Calculated properties

r2SCAN run on trigonal ordered Si0.5Ge0.25Sn0.25 [P3m1, #156], neutral missing Sn atom (VSn), 36-atom cell, chemical potentials of the pure elements finished: E_f = 2.96 eV
PET-OMAD-S (machine-learned potential) run on trigonal ordered HgS0.5Se0.5 [P3m1, #156] finished: bulk modulus B0 = 54 GPa
r²SCAN+D4 run on cubic S [Pm-3m, #221] finished: electronic DOS in a window of about ±0.4 eV centered on the Fermi energy = 0.436 states/eV per atom
optB88-vdW run on monoclinic MnFe2Pd3Ni6 [Pm, #6] finished: electronic DOS in a window of about ±0.4 eV centered on the Fermi energy = 0.834 states/eV per atom, spin polarization P close to the Fermi level = -42.65 %, maximum local spin moment = 3.500 Bohr magnetons
HSE06@PBE run on monoclinic Bi3SbTe6 [Cm, #8] finished: theoretical smallest direct gap = 0.433 eV
PBE run on SC16 GaAs [Pa-3, #205], neutral missing As atom (VAs), Ga-rich environment, 32 atoms per supercell finished: E_f = 1.49 eV
MACE-MPA-0 (machine-learned potential) run on MgCdZnO3 [P3m1] finished: elastic stiffness c44 = 26.10 GPa
PET-OMat-S (machine-learned potential) run on B2 ZrRu [Pm-3m] finished: V/N = 17.5 Å^3/atom; vs expt.: volume 17.16 Å³/atom (diffraction)